Compound, Space group, experimental value, Functional, Volume [Å3/atom]
cubic SrF2, -, volume = 16.26 Å³/atom (diffraction), PET-OMat-S (machine-learned potential), 16.8
MnP-type PtSi, -, volume = 14.95 Å³/atom (diffraction), DFT (PBE), 15.4
Ni2Hf3Si3, Cmcm, volume = 15.35 Å³/atom (diffraction), r2SCAN meta-GGA, 15.1
Al2Ti, Cmmm, volume = 16.09 Å³/atom (diffraction), DFT (PBEsol), 15.6
ZnSnSe2, R3m, -, DFT-LDA, 25.3
NbTaSc2O8, P1, -, DFT (PBEsol), 10.7
ZrHf4Se10, C2/m, -, PBE+D3(BJ), 24.2
SrAs, P-62m, -, DFT (PBEsol), 30.0